DFT results

In4Se3S [R3m], -1% biaxial strain in the (0001) plane by HSE06+D3(BJ) => computed smallest direct gap 1.438 eV, E(ε) − E(0) 1.612 meV/atom, mean in-plane normal stress in the tension-positive convention -0.965 GPa
CaYCu2Ga4 [No. 38] by DFT (r2SCAN) => E_form -0.5 eV atom⁻¹
ordered Ta0.5Nb0.5Si0.5Ge0.5 [No. 25] by AM05 => E_form -0.3 eV atom⁻¹
K2S2O5 [No. 11], (001) in-plane biaxial strain of -1.5% by PET-MAD-S 1.6+D3(BJ) (machine-learned potential) => mean atomic volume 17 Å3/atom [experiment: unstrained K2S2O5 (P21/m): volume = 17.50 Å³/atom (diffraction)]
SrMgNI [No. 186] by DFT (PBEsol) => CBM effective mass 0.20 m_e
K3HCl2 [No. 164] by DFT (r2SCAN) => computed energy band gap 4.1 eV
Ba2MgB2O6 [R-3m] by DFT (r2SCAN) => E_form -3.1 eV atom⁻¹
ordered FrNaTe0.75Se0.25 [No. 107], +2% [110] uniaxial strain by HISS => computed energy band gap 2.7 eV
K2HSI [No. 11] by DFT (r2SCAN) => average I-site bond length (9 nearest neighbors) 3.565 Å
NiPtAg2O4 [No. 10], +3% [010] uniaxial strain by DSH (remark: doubtful: the k-points may have missed a band edge, or a crossing of bands) => computed energy band gap 2.1 eV
K3Ag3P2 [R-3m] by MACE-MPA-0 (machine-learned potential) => isotropic shear modulus μ (Hill approximation) 8.15 GPa, Hill Young's modulus EH 21.92 GPa, C11 38.82 GPa, C12 11.71 GPa, C13 16.47 GPa, C33 48.96 GPa
CaLaNi2As2 [No. 164] by DFT (r2SCAN) => lowest zone-centre optic mode frequency (negative when imaginary) 86.50 cm-1
Sr2RuH6 [No. 225], (001) in-plane biaxial strain of +2% by mBEEF => mean atomic volume 13 Å3/atom [experiment: unstrained Sr2RuH6 (Fm-3m): volume = 12.19 Å³/atom (diffraction)]
As4O2SeS3 [No. 1] by r2SCAN+D3(BJ) => E_form -0.5 eV atom⁻¹
BaNi3Cu2 [No. 191] by LAK => mean atomic volume 16 Å3/atom
hcp Ag [No. 194] by PET-OMAD-S (machine-learned potential) => highest Γ-point phonon frequency of the simulation cell 171.4 cm-1